Simulation summary

We ran GFN1-xTB (tight binding) on zinc blende aluminum phosphide (+1.2% strain applied along the [110] axis) and found that its softest optical mode frequency at q = 0 (negative if unstable) is 361.1 cm-1. When SrHfCu10 (P6/mmm) (-0.75% biaxial strain in the (10-10) plane) is calculated with PBEsol, the energy relative to the unstrained structure is 1.255 meV atom⁻¹. We ran PBE on BaReO3 (P63mc) (-1% biaxial strain in the (0001) plane) and found that its N(E) within ~0.2 eV of EF is 0.465 states/eV per atom. We ran SevenNet-l3i5 (machine-learned potential) on Li2CdZnF6 (R3) and found that its elastic modulus C44 is 25.16 GPa. We ran PBE on B2 Ba2 Hg1 O6 (R-3m) (at 8 GPa) and found that its volume change is -8.815 %. We ran LAK on an atomically thin sheet of Mo1 S4 W1 (uniaxial Δa/a0 = -2%, with a the shortest lattice vector) and found that its theoretical min. direct gap is 2.037 eV. When thallium hexachlorostannate (Fm-3m) (biaxially strained by +1.6% in the (110) plane, cell otherwise fixed) is calculated with PBE (remark: doubtful), the hole effective mass mh* harmonically averaged over directions is 1.923 m_0. When magnesium germanium nitride (R3m) is calculated with MACE-MPA-0 (machine-learned potential), the softest optical mode frequency at q = 0 (negative if unstable) is 147.0 cm-1. When Fe3Co2 (Fmmm) (+2% biaxial strain in the (100) plane) is calculated with PBEsol, the largest Fe–ligand distance in the first coordination shell is 2.447 Å and the strain component in the direction normal to (100) is -2.338 %. We ran PBEsol on hcp magnesium (+0.75% strain applied along the [11-20] axis) and found that its N(E) within ~0.2 eV of EF is 0.425 states/eV per atom, its energy relative to the unstrained structure is -0.213 meV atom⁻¹ and its uniaxial stress (tension positive) is -0.173 GPa. When Li1 Na1 Nb1 O6 Ta1 (C2) is calculated with PBE, the theoretical min. direct gap is 3.938 eV. When Hf1 O6 Pb2 Sn1 (Pmm2) is calculated with TPSS (remark: doubtful: it includes the strain energy of another functional's geometry), the ΔHf is -2.08 eV/atom. We ran PBE+D3(BJ) on In2TeSe (R3m) and found that its softest optical mode frequency at q = 0 (negative if unstable) is 35.67 cm-1. We ran PBEsol on Mo1 N1 Si1 Ta1 (R3m) (at 1.5 GPa) and found that its volume per atom is 12.6 A^3/atom. When bcc chromium is calculated with PBEsol (remark: doubtful), the N(E) within ~0.2 eV of EF is 0.688 states/eV per atom, the average vF is 5.322 10⁵ m/s, the Voigt–Reuss–Hill shear modulus is 133.1 GPa, the VRH Young's modulus is 345.0 GPa, the elastic modulus C11 is 528.8 GPa and the elastic modulus C12 is 157.7 GPa. Measurements on it find a shear modulus of 115 GPa (293 K, isotropic aggregate), a Young's modulus of 279 GPa (bcc), a C11 of 350 GPa (single crystal, 300 K) and a C12 of 67 GPa (bcc). We ran PBEsol on C5 Si4 Sn1 (P3m1) (biaxial ε∥ = -0.75%, (0001) plane) and found that its volume per atom is 11.3 A^3/atom.